Calculated properties

compound  space group  functional  mean atomic volume [Å³ per atom]  observed
Nb3Ir  Pm-3n  PBE  17.2  volume = 16.89 Å³/atom (diffraction)